Computed values

Formula, Symmetry, Case, observed, Method, Remark, Result
SnPt2Se6, P-31m, "isolated sheet, 1 layer thick", -, DFT (LDA), -, electron band mass 0.47 mₑ
Mo3ReS7Te, Pm, "neutral sulfur vacancy (site 6 of 7), 24-atom simulation cell, with respect to the elemental phases", -, SevenNet-l3i5 (machine-learned potential), doubtful: it includes the strain energy of another functional's geometry, formation enthalpy 2.57 eV
zinc blende ZnSe, F-43m, "zinc-site manganese, substituted fraction x = 1/16", -, DFT (r2SCAN), -, lattice parameter along the a axis 5.679 Å; average distance from the impurity site to the 4 nearest atoms 2.519 Å; per-atom volume change ΔV/V0 0.699 %
MgCN2, P63/mmc, "(11-20) face, 8.1 Å slab", -, HSEsol, -, computed lowest direct band-gap energy E_dir 4.359 eV
Ba4AuGa, P4/mmm, "La substituting for Ba (next to 5 Ba and 4 Ga), 1 in 16", -, vdW-DF-cx, doubtful: it includes the strain energy of another functional's geometry, energy of substitution 0.07 eV
LiGeSe2, P-1, "selenium-site tellurium (site 3 of 6), substituted fraction x = 1/24", undoped LiGeSe2 (P-1): band gap 2.08 eV (UV-visible-NIR diffuse reflectance), hybrid DFT (HSE06), -, computed largest spacing between adjacent energy levels near the Fermi level 1.800 eV; computed energy separation between the highest filled and lowest empty states 1.800 eV
MgNi2In4, R-3m, -, -, hybrid DFT (HSE06), doubtful: it includes the strain energy of another functional's geometry, formation energy per atom -0.14 eV per atom
Ti4VGa5, P4/mmm, "(101) face, 8.1 Å slab", -, DFT-PBEsol, -, magnetization M 0.11 μB per atom